Simulation summary

Task: estimate the hybrid DFT (HSE06) result for hexagonal HCoOCl (space group P63mc, no. 186) (parallel spin alignment).
Answer: calculated band-gap energy 3.74 eV

Task: estimate the DFT-PBEsol result for orthorhombic PdAu5Ag4 (space group Cmmm, no. 65).
Answer: lowest zone-centre optic mode frequency (negative when imaginary) 55.22 cm⁻¹

Q: What does r2SCAN+SOC give for Sr3Au2Fe2O5Se2 (space group I4/mmm)?
A: The net magnetic moment μ is 0.64 Bohr magnetons per atom.

Task: estimate the hybrid DFT (HSE06) result for PtBi2 (space group C2/m).
Answer: atomic volume 25.7 Å³/atom
Experimentally, PtBi2 (Pa-3) has a volume of 25.08 Å³/atom (diffraction).

Q: What does DFT (r2SCAN) give for rhombohedral CuInSn6 (space group R-3, no. 148) (under uniaxial strain of -2.4% in the [1-100] direction)?
A: The c is 15.17 Å, the density is 7.025 g/cm3, the average nearest-neighbour interatomic distance is 2.715 Å, the shortest center-to-vertex distance in the Cu coordination polyhedron is 2.610 Å, the d_max from Cu to its first coordination shell is 2.835 Å and the ⟨ε⊥⟩ is 2.249 %.

Q: What does DFT-PBEsol give for Ir3Ru4 (space group Imm2)?
A: The heat of formation is 0.00 eV per atom.

Task: estimate the DFT-PBEsol result for tetragonal Pt5Cu (space group P4/mmm, no. 123).
Answer: bulk modulus K 266 GPa

Task: estimate the LDA (VWN) result for trigonal Mg2HgBeTe4 (space group P3m1, no. 156).
Answer: conduction-band effective mass 0.09 m_e

Task: estimate the DFT (r2SCAN) result for BaIr2In9 (space group P6/mmm).
Answer: atomic volume 24.9 Å³/atom
Experimentally, it has a volume of 24.16 Å³/atom (293 K, diffraction).

Task: estimate the DFT-PBEsol result for orthorhombic Lu3Bi3Al2N (space group Fmm2, no. 42) (remark: without LO-TO splitting).
Answer: highest-frequency Γ mode without LO–TO splitting 696 cm⁻¹

Task: estimate the rSCAN result for orthorhombic ordered In1.5Al0.5O3 (space group Cmc21, no. 36) (remark: doubtful: it includes the strain energy of another functional's geometry).
Answer: heat of formation -2.18 eV per atom

Task: estimate the DFT (r2SCAN) result for tetragonal Na2SnBrI3 (space group I4mm, no. 107) (at 6 GPa) (remark: doubtful: the k-mesh, or the interpolation on it, may be too coarse).
Answer: calculated band-gap energy 0.47 eV

Task: estimate the HSE06+D3 result for beta-acetonitrile (C2H3N) (at 3 GPa).
Answer: cell length a 5.577 Å, unit-cell parameter b 4.949 Å, c 7.322 Å, density 1.349 g/cm3, average nearest-neighbour interatomic distance 1.110 Å and shortest center-to-vertex distance in the N coordination polyhedron 1.154 Å
In the lab, C2H3N (Cmc21) shows a = 6.187, b = 5.282, c = 7.887 Å (206 K, diffraction, on the paper's own axes).

Q: What does SevenNet-0 (machine-learned potential) give for rhombohedral IrCu4Al2 (space group R-3m, no. 166)?
A: The lowest zone-centre optic mode frequency (negative when imaginary) is 38.43 cm⁻¹.

Task: estimate the DFT (LDA) result for trigonal HfV2SiC4 (space group P3m1, no. 156) (at 8 GPa).
Answer: D(E) averaged from about 0.2 eV below to about 0.2 eV above EF 0.663 states/eV per atom

Q: What does vdW-DF2 give for HfSbTe4 (space group C2/m)?
A: The atomic volume is 36.7 Å³/atom.

Q: What does DFT (r2SCAN) give for orthorhombic Ti3Ga4 (space group Immm, no. 71)?
A: The D(E) averaged from about 0.2 eV below to about 0.2 eV above EF is 0.474 states/eV per atom.

Q: What does HISS give for C5H10N10S2 (space group P-1)?
A: The calculated band-gap energy is 2.55 eV.

Q: What does hybrid DFT (HSE06) give for D019 Ni3Sn (at 2 GPa)?
A: The D(E) averaged from about 0.2 eV below to about 0.2 eV above EF is 0.305 states/eV per atom.

Q: What does DFT-PBEsol give for Sr2AlNbO6 (space group Fm-3m) (+3% biaxial strain in the (001) plane) (remark: doubtful)?
A: The reciprocal of the direction-averaged inverse hole effective mass is 1.190 m_e.

Q: What does DFT (LDA) give for rhombohedral NaHg (space group R-3m, no. 166) (remark: doubtful: it includes the strain energy of another functional's geometry)?
A: The relative total energy (Cmcm phase taken as zero) is 110.7 meV per atom.

Q: What does PBEsol+D3(BJ) give for monoclinic In2AlN3 (space group Cm, no. 8) (remark: doubtful: it includes the strain energy of another functional's geometry)?
A: The heat of formation is -0.48 eV per atom.

Q: What does DFT-PBEsol give for tetragonal HfCrPt6 (space group P4/mmm, no. 123)?
A: The D(E) averaged from about 0.2 eV below to about 0.2 eV above EF is 0.981 states/eV per atom, the DOS spin polarization near EF is 56.03 %, the highest spin magnetic moment among all atomic sites is 2.914 μB, the magnetocrystalline anisotropy energy (positive for an easy axis) is 0.072 meV per atom, the volumetric magnetocrystalline anisotropy Kmc (positive for easy axis, negative for easy plane) is 0.763 MJ/m³ and the orbital magnetic moment of the most magnetic element is 0.141 μB.

Task: estimate the HISS+SOC result for rhombohedral SrTl2Se2O8 (space group R-3m, no. 166).
Answer: conduction-band effective mass 1.18 m_e

Q: What does SevenNet-l3i5 (machine-learned potential) give for WTi5ZrN7 (space group R3m) (remark: without LO-TO splitting)?
A: The highest-frequency Γ mode without LO–TO splitting is 595 cm⁻¹.

Task: estimate the vdW-DF-C09 result for tetragonal Mg5PdIn (space group P4/mmm, no. 123).
Answer: atomic volume 21.2 Å³/atom

Task: estimate the AM05 result for monoclinic Cu4Ag2Al9 (space group C2/m, no. 12).
Answer: calculated band-gap energy 0.00 eV

Task: estimate the DFT (r2SCAN) result for KScNb2O6 (space group I-42m).
Answer: atomic volume 12.1 Å³/atom

Task: estimate the DFT-PBEsol result for CoPd3 (space group Pmmn).
Answer: net magnetic moment μ 0.78 Bohr magnetons per atom
Measurements on CoPd3 (phase not stated) find a saturation moment per atom of 0.85 μB (extrapolated to 0 K and infinite field, magnetic induction).

Q: What does DFT-PBEsol give for InAl11O17 (space group P63/mmc) (-1% biaxial strain in the (10-10) plane) (remark: without LO-TO splitting)?
A: The highest-frequency Γ mode without LO–TO splitting is 1072 cm⁻¹.

Q: What does DFT (r2SCAN) give for tetragonal Pt3Al (space group I4/mmm, no. 139)?
A: The R(589 nm) is 61.81 %, the refractive index at 589 nm is 3.484, the absorption index k at 589 nm is 4.048, the refractive index at 193 nm is 1.843 and the absorption index k at 193 nm is 1.438.

Task: estimate the hybrid DFT (HSE06) result for tetragonal Ti2Cu3 (space group I4/mmm, no. 139) (-0.5% equibiaxial strain in (001)).
Answer: D(E) averaged from about 0.2 eV below to about 0.2 eV above EF 0.382 states/eV per atom and DOS spin polarization near EF -18.45 %